PBEsol predicts that Li2TaNbO6 (R3) (-0.8% isotropic strain within the (0001) plane) has an orientationally averaged effective hole mass (harmonic average) of 2.066 m0, a strain energy of 1.091 meV/atom and an average of the two in-plane principal stresses (tension taken as positive) of -1.863 GPa.
GFN1-xTB (tight binding) gives MoSSe (Cm) (ε_biax = -3.6% in the (100) plane, all other strains zero) an orientationally averaged effective hole mass (harmonic average) of 1.149 m0.
r2SCAN+D3(BJ) predicts that YPaO4 (I4_1/amd) has an orientationally averaged effective hole mass (harmonic average) of 1.116 m0.
PBE+D3 gives β-InSe (P63/mmc) (-1.5% biaxial strain in the (0001) plane) an orientationally averaged effective hole mass (harmonic average) of 0.166 m0, a strain energy of 3.328 meV/atom and an average of the two in-plane principal stresses (tension taken as positive) of -1.198 GPa. Experiment gives unstrained InSe (gamma-rhombohedral, R3m) a hole mass of 0.17 m_e (along c, quoted measured value from earlier work).
PBEsol gives In2Al3P4As (R3m) an orientationally averaged effective hole mass (harmonic average) of 0.252 m0, a Hill shear modulus of 38.05 GPa, a Hill Young's modulus EH of 97.66 GPa, a single-crystal elastic constant C11 of 133.3 GPa and a single-crystal elastic constant C12 of 49.89 GPa.
PBE predicts that In3AlP2As2 (R3m) has an orientationally averaged effective hole mass (harmonic average) of 0.085 m0.
PBE gives Ta3VO10 (Cm) (remark: doubtful) an orientationally averaged effective hole mass (harmonic average) of 2.423 m0.
r2SCAN+D3(BJ) gives In4Ga2P3As3 (Cm) an orientationally averaged effective hole mass (harmonic average) of 0.120 m0.
LDA gives Ga2AlN3 (C2/c) (using the Sc2AlN3 cell parameters) (remark: doubtful) an orientationally averaged effective hole mass (harmonic average) of 0.679 m0.
PBE predicts that YAl2N3 (Cmc2_1) (uniaxially strained by -1% along [010]) has an orientationally averaged effective hole mass (harmonic average) of 1.254 m0.
PBE gives ZrSiO4 (zirconium silicate) (Amm2) (remark: doubtful) an orientationally averaged effective hole mass (harmonic average) of 2.287 m0.
GLLB-SC predicts that Li2SrGeS4 (I-42m) (+1.6% biaxial strain in the (001) plane) has an orientationally averaged effective hole mass (harmonic average) of 0.815 m0.
PBE predicts that PbSi5Ge6 (C2) has an orientationally averaged effective hole mass (harmonic average) of 0.103 m0.
PBEsol gives wurtzite indium phosphide (P6_3mc) an orientationally averaged effective hole mass (harmonic average) of 0.106 m0. In the lab, InP (P63mc) shows a hole mass of 0.25 m_e (nanostructure, in the basal plane, magneto-photoluminescence up to 29 T).
PBEsol gives MgV2O6 (C2/m) (+0.8% uniaxial strain along [100]) an orientationally averaged effective hole mass (harmonic average) of 3.268 m0, a strain energy of 0.024 meV/atom and a tension-positive uniaxial stress of 0.236 GPa.
PBEsol predicts that a free-standing 2D crystal of Hf2SnS3Se3 (in-plane εxx = εyy = -1.5%) has an orientationally averaged effective hole mass (harmonic average) of 0.214 m0.
PBE predicts that SrPbTi2O6 (I4mm) has an orientationally averaged effective hole mass (harmonic average) of 0.918 m0.
AM05 gives Rb2HgF4 (I4/mmm) an orientationally averaged effective hole mass (harmonic average) of 0.843 m0.
optB88-vdW predicts that HfCl4 (hafnium tetrachloride) (P2/c) (uniaxially strained by -2% along [001]) (remark: doubtful) has an orientationally averaged effective hole mass (harmonic average) of 1.833 m0.
r2SCAN predicts that Sc3InN4 (C2/m) (+1.5% biaxial strain in the (001) plane) has an orientationally averaged effective hole mass (harmonic average) of 0.607 m0.
PBEsol predicts that BaCaHfZrO6 (I-4) (ε_biax = +1% in the (100) plane, all other strains zero) has an orientationally averaged effective hole mass (harmonic average) of 1.285 m0, a strain energy of 3.107 meV/atom and an average of the two in-plane principal stresses (tension taken as positive) of 3.910 GPa.
PBE gives YLuTa2O8 (C2) (-2.4% isotropic strain within the (001) plane) an orientationally averaged effective hole mass (harmonic average) of 1.790 m0, a strain energy of 11.38 meV/atom and an average of the two in-plane principal stresses (tension taken as positive) of -6.114 GPa.
LDA gives a sheet of MoS2 (+1.2% biaxial strain in its plane) an orientationally averaged effective hole mass (harmonic average) of 2.482 m0.
PBE gives TiSi2O6 (C222) (+1.2% isotropic strain within the (100) plane) (remark: doubtful) an orientationally averaged effective hole mass (harmonic average) of 2.063 m0.
mBJ predicts that YLuTaNbO8 (P2) has an orientationally averaged effective hole mass (harmonic average) of 2.259 m0.
PBEsol predicts that ilmenite-type ZnSnO3 (R-3) (+1% biaxial strain in the (0001) plane) has an orientationally averaged effective hole mass (harmonic average) of 2.913 m0, a strain energy of 2.343 meV/atom and an average of the two in-plane principal stresses (tension taken as positive) of 3.449 GPa.
GFN1-xTB (tight binding) gives WMo3S6Se2 (Cm) (at 1.5 GPa) (remark: doubtful: it relaxed to a cell whose proportions differ from the given one's by over 8%) an orientationally averaged effective hole mass (harmonic average) of 0.838 m0.
PBEsol gives Zn2SnGeO6 (R3) an orientationally averaged effective hole mass (harmonic average) of 2.347 m0.
PBE predicts that InTaO4 (indium tantalate) (Cmmm) has an orientationally averaged effective hole mass (harmonic average) of 2.033 m0.
r2SCAN predicts that Mg5Sn2O7 (C2/m) (remark: doubtful) has an orientationally averaged effective hole mass (harmonic average) of 1.028 m0.
PBE gives GeHf2N4 (Pm) (remark: doubtful) an orientationally averaged effective hole mass (harmonic average) of 2.033 m0.
r2SCAN predicts that KBBF (KBe2BO3F2) (R32) (ε_biax = -2.25% in the (0001) plane, all other strains zero) (remark: doubtful) has an orientationally averaged effective hole mass (harmonic average) of 1.955 m0.